{"compound": "Ta5Co", "space_group": "P4/mmm", "method": "PBEsol", "bulk modulus K [GPa]": 218}
{"compound": "WNi3", "space_group": "Pm-3n", "method": "PET-OMat-S (machine-learned potential)", "bulk modulus K [GPa]": 242}
{"compound": "Hf3PdO", "space_group": "Cmcm", "method": "PET-OMat-S (machine-learned potential)", "bulk modulus K [GPa]": 160}
{"compound": "CsUF6 (caesium hexafluorouranate(V))", "space_group": "R-3", "method": "SOGGA", "bulk modulus K [GPa]": 11}
{"compound": "K5AgO2Se", "space_group": "P4/mmm", "method": "PET-MAD-S 1.6 (machine-learned potential)", "bulk modulus K [GPa]": 27}
{"compound": "KHSe", "space_group": "P21/m", "system": "on the lattice of RbHSe", "method": "PET-MAD-S 1.6 (machine-learned potential)", "bulk modulus K [GPa]": 7}
{"compound": "HfZrZn4", "space_group": "Immm", "method": "MACE-MPA-0 (machine-learned potential)", "bulk modulus K [GPa]": 90}
{"compound": "Cs2LiFeCl6", "space_group": "Fm-3m", "method": "SevenNet-l3i5 (machine-learned potential)", "remark": "not the ground state", "bulk modulus K [GPa]": 25}
{"compound": "YB6 (yttrium hexaboride)", "space_group": "Pm-3m", "method": "HSE06", "bulk modulus K [GPa]": 181, "experiment": "bulk modulus = 165.9 GPa (cubic CaB6-type, 300 K, synchrotron X-ray diffraction in diamond anvil cell)"}
{"compound": "Ba4CoAu", "space_group": "C2/m", "method": "r²SCAN", "bulk modulus K [GPa]": 12}
{"compound": "AgAl5", "space_group": "P-3m1", "method": "EAM (force field)", "bulk modulus K [GPa]": 87}
{"compound": "MnWB", "space_group": "P4/mbm", "method": "MACE-MPA-0 (machine-learned potential)", "bulk modulus K [GPa]": 224}
{"compound": "FeCu2Ga", "space_group": "P4/mmm", "method": "PET-OMat-S (machine-learned potential)", "bulk modulus K [GPa]": 140}
{"compound": "Mn2FePb3", "space_group": "Cmmm", "method": "LDA", "bulk modulus K [GPa]": 112}
{"compound": "CV2", "space_group": "P-3m1", "method": "GFN1-xTB (tight binding)", "bulk modulus K [GPa]": 130}
{"compound": "HfZrNiCo", "space_group": "F-43m", "method": "MACE-MPA-0 (machine-learned potential)", "bulk modulus K [GPa]": 138}